First-principles data

PBE0@PBE run on ordered WS1.5Se0.5, two-dimensional crystal finished: calculated electronic band gap = 3.01 eV
PBE run on As2Mg4O9 (space group No. 147), P-3 order with 67% unlike pairs finished: atomic volume = 10.2 Å^3/atom
r²SCAN+rVV10 run on 2H-S2W, +1.5% biaxial strain in the (0001) plane finished: atomic volume = 18.6 Å^3/atom [measured: unstrained S2W (P63/mmc): volume 17.68 Å³/atom (diffraction)]
PBEsol run on AlN3Sc2 (space group No. 164), +3% uniaxial strain along [1-100], other dimensions held finished: calculated electronic band gap = 0.26 eV
HSEsol run on HfO2 (space group No. 29), at 8 GPa finished: calculated direct gap E_g,dir = 6.170 eV [measured: HfO2 (phase not stated) at ambient pressure: smallest direct gap 5.9 eV]
SevenNet-0 (machine-learned potential) run on GaMgO4Sc (space group No. 160) finished: E_form = -2.73 eV atom⁻¹
PBEsol run on Co7W (space group No. 123) finished: density = 11.33 g/cc, mean NN distance = 2.459 Å, lattice parameter a = 3.534 Å, unit-cell parameter c = 6.995 Å, avg. NN distance at the W site (12 neighbors) = 2.518 Å
PET-OMAD-S (machine-learned potential) run on CO2 (space group Fd-3m) finished: atomic volume = 10.4 Å^3/atom [measured: CO2 (Pa-3): volume 14.82 Å³/atom (150 K, diffraction)]
MACE-MPA-0 (machine-learned potential) run on CuIn2Ni3 (space group No. 187) finished: bulk elastic modulus = 95 GPa
HSE06@PBE run on S4SnZr, two-dimensional crystal finished: electron affinity = 5.99 eV
PET-OMAD-S (machine-learned potential) run on Ta2Al3C4 (space group P63/mmc) finished: E_form = -0.32 eV atom⁻¹
PBE+U run on AuGa7Gd2 (space group No. 99) finished: magnetic moment per atom = 0.00 Bohr magnetons per atom
LDA run on cubic PbHfO3 (space group Pm-3m) finished: isotropic Poisson ratio (VRH) = 0.286, longitudinal sound speed in the polycrystalline material = 5.506 km/s, speed of sound (shear waves, polycrystal) = 3.014 km/s, Debye temperature from elastic constants = 419.5 K
PBE run on Al3C3Mo4Sc2 (space group No. 63), +1.6% biaxial strain in the (001) plane, other dimensions held finished: N(E) within ~0.4 eV of E_F = 0.604 states/eV per atom, energy relative to the unstrained structure = 7.185 meV/atom, mean in-plane normal stress in the tension-positive convention = 5.281 GPa
PBEsol run on ordered CsTlI1.5Cl1.5 (space group No. 160), +1% biaxial strain in the (0001) plane (remark: doubtful) finished: electron effective mass m* = 0.27 m0
LDA run on Li2O3Si (space group No. 36), -0.8% biaxial strain in the (100) plane (remark: without LO-TO splitting) finished: highest optical phonon frequency at Γ = 1037 cm⁻¹
PBEsol run on ScCu2InO4 (space group C2/m), +1% uniaxial strain along [001] finished: average Poisson strain = -0.248 %
WC run on L12 Cu3Pd, -1% biaxial strain in the (111) plane finished: atomic volume = 12.2 Å^3/atom [measured: unstrained Cu3Pd (Pm-3m): volume 12.56 Å³/atom (diffraction)]
PET-MAD-S 1.6 (machine-learned potential) run on LiZnPTe4 (space group I-4) finished: E_form = -0.33 eV atom⁻¹
vdW-DF-cx run on Al2GaN2P (space group No. 4) finished: electron effective mass m* = 0.23 m0
r2SCAN run on cubic perovskite BaGeO3, started as Pm-3m finished: atomic volume = 12.1 Å^3/atom
CHGNet 0.3.0 (machine-learned potential) run on GaAl2N3 (space group Cmc21) finished: atomic volume = 11.0 Å^3/atom
r2SCAN run on ordered Cd0.5Zn0.5O (space group No. 160) finished: atomic volume = 13.9 Å^3/atom
PBEsol run on Li2MnF4 (space group Cmmm), -2% biaxial strain in the (001) plane finished: lattice parameter a = 5.622 Å, b-axis length = 8.427 Å, unit-cell parameter c = 3.234 Å, density = 3.139 g/cc, mean NN distance = 1.883 Å, shortest Li–neighbor distance in the first coordination shell = 1.834 Å